Computed values

ZrBaN₂ [Pna2₁, orthorhombic] by r2SCAN meta-GGA => density 5.29 g/cm³, energy above competing phases 52 meV/atom, cohesive energy 5.81 eV/atom
Ni₂Fe₃Mn₃Zr₄ [P-6m2, hexagonal] by r2SCAN meta-GGA => shear modulus 75 GPa, Young's modulus 185 GPa
Al₂CS [Pna2₁, orthorhombic] by r²SCAN+rVV10 => volume 15 Å³ per atom
La₂ON [R-3m, rhombohedral], (10-14) surface plane by r2SCAN meta-GGA => work function 2.1 eV
tungsten dinitride [P6₄22, hexagonal], gap: own, wavelength: 1000, thickness: 500 by r²SCAN with independent particles and r²SCANh's gap, at long wavelengths => long-wave refractive index by independent particles 2.84, long-wave birefringence by independent particles 0.127
CuRhAs [Pnma, orthorhombic] by HSE06 hybrid DFT => volume 15 Å³ per atom
V₁₇NbTi₁₀S₄₈ [C2/m, monoclinic] by r2SCAN meta-GGA => volume 18 Å³ per atom
GaNaSi₂O₆ [C2/c, monoclinic] by r2SCAN meta-GGA => density 3.89 g/cm³, energy above competing phases -20 meV/atom, cohesive energy 5.72 eV/atom
TiCr₂O₈ [C2/m, monoclinic] by r²SCAN+rVV10 => energy of formation -2.2 eV per atom
Tb₂Ba₃O₆ [P4₂/mnm, tetragonal] by r2SCAN meta-GGA => bulk modulus 87 GPa
scheelite-type hafnium silicate by HSEsol => volume 9 Å³ per atom [expt.: HfSiO4 (I41/amd): volume = 10.73 Å³/atom (diffraction)]
SiO2 [I-42d] by r2SCAN meta-GGA => density 2.99 g/cm³, energy above competing phases 94 meV/atom, cohesive energy 6.38 eV/atom [expt.: SiO2 (hexagonal): density = 2650 kg/m³ (298 K); SiO2 (quartz, P3121): cohesive energy = 1851 kJ/mol (0 K)]
Ba8BiZn4W3O24 [Pm-3m], (211) surface by r2SCAN meta-GGA (remark: perhaps lowered by a distortion) => surface energy 1.0 J/m²
Na₂Ba₄C₁₂H₇ [P-6m2, hexagonal] by r²SCAN+rVV10 => density 3.59 g/cm³, cohesive energy 5.07 eV/atom, states at Fermi level 0.181 per eV per atom
Mg₂NaKH₆ [R32, rhombohedral] by r2SCAN meta-GGA => energy of formation -0.3 eV per atom
Ir₃YLa₅ [Cm, monoclinic], (201) surface plane by RPBE => adsorption energy of CO by RPBE -1.45 eV
monoclinic sodium cobalt silicate, face: (0 1 0), u: Co 4 by r²SCAN+U with 4 eV on Co => overpotential of oxygen evolution 1.10 V, free energy of the step from OH to O 2.33 eV, free energy of adsorbed OH 0.77 eV
lithium pyrosilicate [R-3, rhombohedral] by r2SCAN meta-GGA (remark: with most of the surface rearranged) => flatness of the equilibrium shape 1.01
NbSbO₅ [P2₁/c, monoclinic] by DFT (PBEsol) => energy of formation -2.0 eV per atom
RbIn31 [I4/mmm] by r2SCAN meta-GGA => energy of formation 0.0 eV per atom
Ti₅NaO₄ [P-3m1, trigonal] by r²SCAN+rVV10 => shear modulus 122 GPa, Young's modulus 298 GPa
ZnBe2Se3 [Cc] by HSE06 hybrid DFT => calculated band gap 3.5 eV
NaBaHfTaO6 [F-43m] by HSE06 hybrid DFT => calculated least direct gap 4.43 eV, density 7.59 g/cm³, energy above competing phases 11 meV/atom
Ca₄Ga₄Al₂O₁₄ [C2, monoclinic] by HSE06 hybrid DFT => energy of formation -2.5 eV per atom